We ran revPBE on ordered PbTe0.5Se0.5 (P4/mmm) (remark: doubtful: it includes the strain energy of another functional's geometry) and found that its enthalpy of mixing ΔH_mix from the Fm-3m end members PbTe and PbSe is 30.27 meV/atom.
We ran LDA on a 2D form of hexagonal MoTe2 (layer count 3) and found that its CBM depth below vacuum is 4.21 eV. When MoTe2 (P63/mmc) is measured, the electron affinity is 4.14 eV (film, 5.6 nm, UPS valence edge combined with the Tauc gap).
When spinel Co2AlO4 is calculated with PBEsol, the magnetization M is 1.00 μ_B/atom.
When substitutional tellurium on the bromine site in KBr (R-3m) ((111)-oriented, in-plane biaxial strain of -2.4%, 1 of 16 sites doped) is calculated with PBE, the net spin magnetisation per cell is 1 μB.